Calculated properties

formula	space group	case	functional	calculated energy band gap [eV]	observed
FeNiZnSn	P4mm	(110) surface, 8.6 Å film	GGA-PBE	0.00	-
Cr (chromium)	-	thin film exposing the (111) face, ~7 Å thick, outermost Cr replaced by Mo	GGA-PBEsol	0.00	-
ordered Sn0.5Si0.5O2	#20	-	HSE06@PBE	4.84	-
GaScN2	R3m	-	GGA-PBEsol	2.17	-
ordered Hf0.25Ti0.75O2	#121	-	WC	2.49	-
TlGaTe2	I4/mcm	-	HSE06	0.82	band gap = 0.84 eV (thermal gap from electrical transport)
SnGeSi4O12	#5	-	HSE06@PBE	5.52	-
TiSnTe4	Imma	-	AM05	0.00	-